In the lab, Ni2Si (Pnma) shows a work function of 4.79 eV (polycrystal). We ran DFT-PBE on orthorhombic dinickel silicide (100) (slab thickness = 9.8 Å) and found that its vacuum work function is 4.73 eV. When a neutral arsenic-on-indium antisite defect in ordered In0.5Al0.5P0.5As0.5 (R3m) (simulation box of 28 atoms) is calculated with HSE06@PBE, the computed largest eigenvalue gap in the neighborhood of the Fermi level is 0.986 eV and the computed gap between the highest occupied and lowest unoccupied levels is 0.986 eV. When Sn3S5Se (P3m1) is calculated with SevenNet-l3i5+D3(BJ) (machine-learned potential), the formation energy per atom is -0.51 eV per atom. We ran r²SCAN+D3(BJ) on an iodine dopant on a sulfur site (site 1 of 4) in aluminum monosulfide (P63mc) (1/24 substitution) (remark: doubtful) and found that its net spin magnetization integrated over the cell is 0.375 μ_B and its largest local magnetic moment (spin contribution) is 0.017 μ_B. When the (111) surface of Ca3Sr (Pm-3m) (6.4 Å film) is calculated with SevenNet-0 (machine-learned potential), the surface formation energy is 0.19 J/m^2. We ran DFT-PBE on Ga2CO (11-20) (P3m1) (slab thickness = 6.7 Å) (remark: doubtful) and found that its vacuum work function is 5.15 eV. We ran DFT-PBEsol on a neutral Si-on-Rh antisite in ThRhSi3 (I4mm) (25-atom cell) and found that its mean density of states in a window of roughly ±0.4 eV centred on E_F is 0.480 states/eV per atom. When HgZn4Se4Te (Imm2) is calculated with SevenNet-l3i5 (machine-learned potential), the bulk modulus B_0 is 51 GPa. Experiment gives SiO2 (P42/mnm) an optical gap of 8.75 eV (single crystal, 290 K, optical absorption threshold). When low quartz (silica) is calculated with DFT (LDA), the computed minimum direct energy gap is 6.032 eV. When C40 vanadium disilicide (0001) (slab thickness = 8.5 Å) is calculated with DFT-PBE, the mean density of states in a window of roughly ±0.2 eV centred on E_F is 0.607 states/eV per atom, the spin polarization around the Fermi energy is -8.54 % and the largest local magnetic moment (spin contribution) is 1.025 μ_B. As measured, GaP0.25As0.75 (alloy, F-43m) has a band gap of 1.72 eV (film, photoluminescence). When ordered GaP0.25As0.75 (010) (Cm) (slab thickness = 6.0 Å) is calculated with HSE06@PBE, the computed E_g is 0.96 eV. We ran DFT-PBEsol on Na4IrO4 (I4/m) (remark: doubtful: a missing or small moment may come from starting with too little spin, or none) and found that its avg. distance from Ir to its 4 NNs is 1.915 angstrom. When TaRu2Al (P4/mmm) is calculated with DFT-PBE, the mean density of states in a window of roughly ±0.4 eV centred on E_F is 0.254 states/eV per atom. We ran DFT-PBE on the (001) surface of SrLaI4 (C2/c) (9.3 Å film) and found that its vacuum work function is 2.46 eV. When an ultrathin sheet of Sb2Se2Te (R3m) (3-layer-thick film) is calculated with PBE+D3(BJ) (remark: doubtful), the CBM depth below vacuum is 4.21 eV. We ran DFT-r2SCAN on SbAs3 (R-3m) (remark: doubtful: it includes the strain energy of another functional's geometry) and found that its mixing enthalpy (reference states: Sb and As, both in space group R-3m) is 7.908 meV atom⁻¹.